{"formula": "Ba2MnO3", "sg": "P-3m1", "case": "at 8 GPa", "xc": "SCAN", "net magnetic moment μ [Bohr magnetons per atom]": 0.83}
{"formula": "UPdSn", "sg": "P63/mmc, no. 194", "xc": "LDA", "net magnetic moment μ [Bohr magnetons per atom]": 0.83}
{"formula": "VMnCoCu", "sg": "Pmmm, no. 47", "xc": "LDA", "remark": "doubtful", "net magnetic moment μ [Bohr magnetons per atom]": 0.42}
{"formula": "PuAl2", "sg": "P6/mmm, no. 191", "xc": "rMS-RPBEl", "remark": "not the ground state", "net magnetic moment μ [Bohr magnetons per atom]": 1.87}
{"formula": "layered LiCrO2", "sg": "R-3m, no. 166", "case": "spins alternating (10-11) planes", "xc": "PBE0", "net magnetic moment μ [Bohr magnetons per atom]": 0.00}
{"formula": "Mn4GaAl3", "sg": "Pmmm, no. 47", "case": "spins ferromagnetic", "xc": "r²SCAN", "net magnetic moment μ [Bohr magnetons per atom]": 1.36}
{"formula": "La2FeHgO6", "sg": "R-3", "case": "R-3 order with 57% unlike pairs", "xc": "r²SCAN", "remark": "doubtful: the cells may be in different spin or electronic states, so their differences needn't come from the stated change", "net magnetic moment μ [Bohr magnetons per atom]": 0.25}
{"formula": "CoPd2Ni9", "sg": "I4/mmm, no. 139", "case": "I4/mmm order with 67% unlike pairs", "xc": "PBEsol", "net magnetic moment μ [Bohr magnetons per atom]": 0.67}
{"formula": "CrAsS2", "sg": "C2/m", "case": "on the lattice of CrSbS2", "xc": "r2SCAN+rVV10", "net magnetic moment μ [Bohr magnetons per atom]": 0.00}
{"formula": "CsKRhF6", "sg": "P3m1, no. 156", "case": "+3% shear strain between [0001] and [1-100]", "xc": "r²SCAN", "net magnetic moment μ [Bohr magnetons per atom]": 0.11}
{"formula": "Cd2In3MnS8", "sg": "R-3m, no. 166", "case": "on the lattice of Mg2In3MnS8", "xc": "PBEsol", "net magnetic moment μ [Bohr magnetons per atom]": 0.29}
{"formula": "W2MoCo", "sg": "R-3m", "xc": "PBEsol", "net magnetic moment μ [Bohr magnetons per atom]": 0.19}
{"formula": "CoFe4Ni3", "sg": "C2, no. 5", "xc": "PBEsol", "net magnetic moment μ [Bohr magnetons per atom]": 1.69}
{"formula": "UCo3", "sg": "R-3m", "case": "+4.5% biaxial strain in the (0001) plane, other dimensions held", "xc": "PBEsol", "remark": "doubtful", "net magnetic moment μ [Bohr magnetons per atom]": 0.12}
{"formula": "Mn2CuAu3", "sg": "Cmmm, no. 65", "case": "+2.4% shear strain between [001] and [100]", "xc": "PBEsol", "net magnetic moment μ [Bohr magnetons per atom]": 0.00}
{"formula": "MgGd3O", "sg": "R-3m, no. 166", "xc": "r²SCAN", "net magnetic moment μ [Bohr magnetons per atom]": 0.00}
{"formula": "Ga2CrTeO8", "sg": "Cmmm, no. 65", "case": "+1.2% biaxial strain in the (001) plane", "xc": "PBEsol", "net magnetic moment μ [Bohr magnetons per atom]": 0.17}
{"formula": "Ba2PtNiO6", "sg": "Fm-3m, no. 225", "xc": "PBEsol+SOC", "net magnetic moment μ [Bohr magnetons per atom]": 0.35}
{"formula": "Fe2ZnSn4", "sg": "R-3m, no. 166", "xc": "OFR2", "remark": "not the ground state", "net magnetic moment μ [Bohr magnetons per atom]": 0.58}
{"formula": "Mn3Se4", "sg": "Fd-3m, no. 227", "xc": "HSE12s", "net magnetic moment μ [Bohr magnetons per atom]": 0.43}
{"formula": "TaTi2", "sg": "Fd-3m, no. 227", "xc": "r2SCAN+SOC", "net magnetic moment μ [Bohr magnetons per atom]": 0.65}
{"formula": "Co2PtNi", "sg": "Amm2", "case": "-3% biaxial strain in the (100) plane", "xc": "r²SCAN", "net magnetic moment μ [Bohr magnetons per atom]": 1.25}
{"formula": "TaNbVWTe8", "sg": "Cm", "case": "+4.5% biaxial strain in the (100) plane, other dimensions held", "xc": "HSE06", "net magnetic moment μ [Bohr magnetons per atom]": 0.23}
{"formula": "Sr2CoPd3Ga4", "sg": "P-4m2, no. 115", "xc": "PBEsol", "remark": "doubtful: it relaxed to a cell whose proportions differ from the given one's by over 8%", "net magnetic moment μ [Bohr magnetons per atom]": 0.01}
{"formula": "Co2Ag2Cu3", "sg": "R3m", "xc": "r²SCAN", "net magnetic moment μ [Bohr magnetons per atom]": 0.53}
{"formula": "NiAg2", "sg": "C2/m, no. 12", "case": "at 16 GPa", "xc": "WC", "net magnetic moment μ [Bohr magnetons per atom]": 0.04}
{"formula": "TiNbO4", "sg": "I-4m2, no. 119", "xc": "TPSS", "net magnetic moment μ [Bohr magnetons per atom]": 0.11}
{"formula": "Cs2KCrBrCl5", "sg": "I4mm, no. 107", "xc": "BLYP", "net magnetic moment μ [Bohr magnetons per atom]": 0.30}
{"formula": "Mg3ErTe4", "sg": "Cmmm", "xc": "PBEsol", "net magnetic moment μ [Bohr magnetons per atom]": 0.29}
{"formula": "CrTe2", "sg": "Pnnm", "case": "+1% biaxial strain in the (001) plane, other dimensions held", "xc": "r²SCAN", "remark": "not the ground state", "net magnetic moment μ [Bohr magnetons per atom]": 0.00, "observed": "unstrained CrTe2 (P-3m1): saturation moment per atom 0.5667 μB"}
{"formula": "Ti8CoPd3", "sg": "P4/mmm, no. 123", "case": "+3% biaxial strain in the (110) plane", "xc": "r²SCAN", "net magnetic moment μ [Bohr magnetons per atom]": 0.05}
{"formula": "BaMn2PAs", "sg": "I4mm, no. 107", "xc": "TM", "net magnetic moment μ [Bohr magnetons per atom]": 0.65}